Calculated properties

According to PET-OMat-S (machine-learned potential), IrCo2Ni in P3m1 has a lowest optical phonon at the zone centre (negative if imaginary) of 96.14 cm⁻¹.

At the DFT-PBEsol level, a 2D slab of TlGaSeTe (remark: doubtful) shows a work function of 4.52 eV.

At the DFT-r2SCAN level, Rb2SnO2 in P212121 (-1.5% biaxial strain in the (001) plane) shows a volume of 23.9 Å³ per atom. Experimentally, unstrained Rb2SnO2 (P212121) has a volume of 24.10 Å³/atom (diffraction).

At the LDA (VWN) level, EuZnS2 in R-3m (remark: doubtful) shows a density of states within about 0.2 eV of the Fermi level of 0.351 states/eV per atom and a spin polarisation near the Fermi level of 91.30 %.

According to BLYP, LaPt2GeSi in Pmm2 (under biaxial strain of +4.5% in the (100) plane, other dimensions fixed) has a density of states within about 0.2 eV of the Fermi level of 0.573 states/eV per atom.

According to PBE+D3(BJ), titanium(IV) sulfide (TiS2) in P-3m1 (biaxial ε_∥ = +1.5%, (0001) plane) (remark: without LO-TO splitting) has a top optical phonon of 369 cm⁻¹.

According to PET-OMat-S+D3(BJ) (machine-learned potential), WMoS3Se in P3m1 (under biaxial strain of +1.6% in the (0001) plane, other dimensions fixed) has an energy relative to the unstrained cell of 7.448 meV/atom and a mean in-plane stress, positive in tension of 4.017 GPa.

According to DFT-PBEsol, chromium mononitride (CrN) in I4/mmm (at 5 gigapascals) has a change in volume of -1.763 %.

At the DFT-PBEsol level, MnCoNi2 in Pmmm (+1.5% biaxial strain in the (010) plane) shows a longest distance from Ni to its first shell of neighbours of 2.569 Å and a strain normal to the (010) plane of -1.582 %.

At the DFT-PBEsol level, Na2Li2OS in R3m shows a volume of 15.3 Å³ per atom.

At the PBE+D4 level, Al2PAs in R3m shows a volume of 21.5 Å³ per atom.

According to DFT-PBEsol, Ge3Si3N8 in C2 (-3% uniaxial strain along [001]) has a volume of 10.3 Å³ per atom.

According to DFT-r2SCAN, SnSi3 in P-4m2 (on the lattice of GeSi3) (remark: doubtful: the gap is so narrow that the bands may be crossed or inverted) has a calculated smallest direct gap of 0.466 eV.

According to PET-OMAD-S (machine-learned potential), gallium(III) phosphide (GaP) in R-3m has an energy of formation of -0.28 eV per atom. When GaP (sphalerite, F-43m) is measured, the formation enthalpy is -24.8 kcal/mol (298 K, from cell with red phosphorus, emf).

According to PBE+D3(BJ), TaNbS4 in P-3m1 (+1.2% uniaxial deformation along [1-100]) has a volume of 18.5 Å³ per atom.

At the PET-OMAD-S (machine-learned potential) level, MgHg2Te3 in P3m1 shows an energy of formation of -0.36 eV per atom.